How well do first-principles methods describe LaSiO3F (P-62c)?

### Volume
| source | value | notes |
|---|---|---|
| HSE06 hybrid DFT | 13.15 Å³/atom | calculated |
| r2SCAN meta-GGA | 13.14 Å³/atom | calculated |
| experiment | 13.15 Å³/atom | diffraction |